DFT results

In the lab, ZnS (P63mc) shows a band gap of 3.84 eV (6H). DFT (PBE) predicts that 6H-ZnS [P63mc] (started as P63mc) has a calculated min. direct gap of 2.036 eV.
As measured, WMoS2Se2 (alloy, P63/mmc) has an optical gap of 1.74 eV (nanostructure, UV-Vis absorbance). DFT (PBE) predicts that WMoS2Se2 [P-6m2] has a calculated min. direct gap of 1.152 eV.
In the lab, unstrained WO3 (P21/c) shows a smallest direct gap of 3.5 eV (direct optical gap, photoelectrochemical). PBE0@PBE gives WO3 [Pm-3m] (+1.6% uniaxial strain along [001]) a calculated min. direct gap of 3.758 eV.
Measurements on BN (hexagonal layered, P63/mmc) find a smallest direct gap of 6.36 eV (film, 300 K, photocurrent excitation spectroscopy). DFT-LDA predicts that h-BN [P6_3/mmc] (+3% biaxial strain in the (0001) plane) has a calculated min. direct gap of 3.174 eV.
HSE06 hybrid DFT predicts that ScBi2AlO6 [R3] has a calculated min. direct gap of 4.538 eV.
HSE06@PBE predicts that MgCd2HgTe4 [Pm] (-2.25% uniaxial strain along [010], other dimensions held) has a calculated min. direct gap of 1.431 eV.
HSE06 hybrid DFT predicts that a two-dimensional structure of SnAs2Se4 (remark: doubtful: the step to a band edge, which was taken from another method's bands, may not hold here) has a calculated min. direct gap of 0.406 eV.
HSE06@PBE predicts that In3GaTeSe3 [P3m1] (+2.4% biaxial strain in the (0001) plane) (remark: doubtful: the gap is so narrow that the bands may be crossed or inverted) has a calculated min. direct gap of 0.076 eV.